Q: What does DFT (PBEsol) give for ordered SnGe₀.₅Si₁.₅N₄ [Pm, #6] (ε_biax = -3% in the (001) plane)?
A: The V/N is 12.1 Å³/atom.

Task: estimate the SevenNet-l3i5 (machine-learned potential) result for HfZn₂SiO₆ [R3, #146].
Answer: V/N 10.5 Å³/atom

Task: estimate the DFT (PBEsol) result for PdPtSe₄ [P2₁/c, #14].
Answer: V/N 21.9 Å³/atom

Q: What does SevenNet-0 (machine-learned potential) give for Rb2SeCl3I3 [R3m] (remark: doubtful: it relaxed to a cell whose proportions differ from the given one's by over 8%)?
A: The V/N is 37.6 Å³/atom.

Q: What does DFT (PBE) give for Co₂Sr₂O₅ [P4/mmm, #123] (spins antiparallel between neighbouring (100) planes)?
A: The V/N is 12.7 Å³/atom.
Experiment gives Co2Sr2O5 (Ima2) a volume of 13.36 Å³/atom (diffraction).

Q: What does DFT (PBE) give for Ag5CuSn2 [Pmm2] (-1% uniaxial strain along [010])?
A: The V/N is 18.6 Å³/atom.

Task: estimate the DFT (PBEsol) result for In2AlBN4 [Cm].
Answer: V/N 11.4 Å³/atom

Q: What does PET-OMat-S (machine-learned potential) give for CoCO3 [R-3c]?
A: The V/N is 9.7 Å³/atom.
Experimentally, CoCO3 (R-3c) has a volume of 9.39 Å³/atom (diffraction).